SevenNet-0 (machine-learned potential) gives RhRu5MoW (No. 38) a V/N of 14 Å³/atom.

HSE gives CdMgTe2 (No. 123) a V/N of 27 Å³/atom.

GGA-PBEsol gives LaZnSi (P63/mmc) a V/N of 22 Å³/atom.

HISS predicts that PtAu2 (No. 71) has a V/N of 17 Å³/atom.

LDA predicts that MnP-type WP (Pnma) has a V/N of 14 Å³/atom. When it is measured, the volume is 14.39 Å³/atom (diffraction).

mBEEF predicts that Zr2Si2TeSe (No. 99) ((110)-plane biaxial strain: +2%) (remark: doubtful: it relaxed to a cell whose proportions differ from the given one's by over 8%) has a V/N of 24 Å³/atom.

mBEEF gives CdMgS2 (No. 115) ((001)-plane biaxial strain: -1.2%) a V/N of 24 Å³/atom.

SevenNet-l3i5 (machine-learned potential) predicts that GaCo6Mo (No. 123) has a V/N of 12 Å³/atom.

LDA gives magnesium pyrovanadate (Mg2V2O7) (No. 12) ((100)-plane biaxial strain: -1.5%) a V/N of 12 Å³/atom. Measurements on unstrained Mg2V2O7 (P-1) find a volume of 12.13 Å³/atom (diffraction).

N12 predicts that InGa2AsSb2 (No. 44) (uniaxial strain ε = +1.5% along [001]) has a V/N of 29 Å³/atom.

rSCAN gives RbNa2BN2 (I4/mmm) a V/N of 16 Å³/atom.

r2SCAN+SOC gives Cd2SiS4 (No. 121) a V/N of 25 Å³/atom.

MACE-MPA-0 (machine-learned potential) predicts that MoCrLa2O8 (No. 5) has a V/N of 14 Å³/atom.

GGA-PBEsol gives Si3Ge2C (No. 44) a V/N of 17 Å³/atom.

r2SCAN+D3(BJ) gives Cd3Zn2Te5 (No. 119) a V/N of 32 Å³/atom.

rVV10 gives selenium(IV) oxide (SeO2) (No. 15) a V/N of 16 Å³/atom. Measurements on SeO2 (P42/mbc) find a volume of 14.65 Å³/atom (173 K, diffraction).

r²SCAN gives ScKPo2 (No. 194) a V/N of 35 Å³/atom.

r2SCAN+D3(BJ) predicts that Mg2BrI3 (No. 6) (uniaxial strain ε = -1.5% along [010]) has a V/N of 32 Å³/atom.

TM predicts that Ag2CaSiS4 (No. 23) has a V/N of 21 Å³/atom.

PET-MAD-S 1.6 (machine-learned potential) gives Y4AsBi3 (No. 65) a V/N of 30 Å³/atom.

GGA-PBEsol predicts that CuLuSrSe2S (No. 36) has a V/N of 22 Å³/atom.

PET-MAD-S 1.6 (machine-learned potential) predicts that Ba2In (I4/mcm) has a V/N of 48 Å³/atom.

HSE predicts that Zn3CdS4 (No. 160) (P = 3 GPa) has a V/N of 20 Å³/atom.

OFR2 predicts that W2SiGe (Cmmm) has a V/N of 15 Å³/atom.

HSE06+D3(BJ) gives 2H-tantalum(IV) sulfide a V/N of 18 Å³/atom. Experiment gives it a volume of 19.18 Å³/atom (diffraction).

HSE predicts that Ni5CoPtFe (No. 123) has a V/N of 12 Å³/atom.

MS-PBEl predicts that Ti4N (Cmmm) has a V/N of 15 Å³/atom.

HSE predicts that CuGa3Sb2Te2 (P-4m2) has a V/N of 28 Å³/atom.

CHGNet 0.3.0 (machine-learned potential) gives Ti2CSb (No. 194) a V/N of 15 Å³/atom.

GGA-PBEsol gives SnGe2C (No. 25) a V/N of 19 Å³/atom.

LDA gives Al3PdIr2Zr3 (No. 189) a V/N of 17 Å³/atom.

r²SCAN predicts that Zr2Al (I4/mcm) (+4.5% uniaxial strain along [100]) has a V/N of 21 Å³/atom.